Be2AsI in I-42d, no. 122 was studied in r²SCAN, where its mean atomic volume equals 21 Å³/atom.

Tl2Mg12Zn12Te13Se13 in R3 was studied in HSEsol, where its mean atomic volume equals 28 Å³/atom.

Within r²SCAN, Rh7CuGe8 in Cm is found to have a mean atomic volume of 15 Å³/atom.

BaSnO2 in C2/c, no. 15 was studied in r²SCAN, where its mean atomic volume equals 19 Å³/atom.

Within HSE, Li6Cu4Be5TiSn4S20 in I-4, no. 82 is found to have a mean atomic volume of 19 Å³/atom.

Within r2SCAN+rVV10, CsCuTiSeS2 in P21 is found to have a mean atomic volume of 27 Å³/atom.

Within r²SCAN, TaMo3Au2 in P2_1/m, no. 11 is found to have a mean atomic volume of 17 Å³/atom.

Within r²SCAN, GdY16ScGa6O36 in Cm, no. 8 is found to have a mean atomic volume of 13 Å³/atom.

Ti4O5 in I4/m, no. 87 was studied in r2SCAN+U, where its mean atomic volume equals 11 Å³/atom.

Within r²SCAN, Cs3Ti8O16 in C2/m is found to have a mean atomic volume of 15 Å³/atom.

Within r2SCAN+rVV10, GdMg7Hg24SbTe31 in R3m, no. 160 is found to have a mean atomic volume of 34 Å³/atom.

Within GGA-PBEsol, RhBi in Cmcm, no. 63 is found to have a mean atomic volume of 20 Å³/atom. When RhBi (P63/mmc) is measured, the volume is 20.55 Å³/atom (diffraction).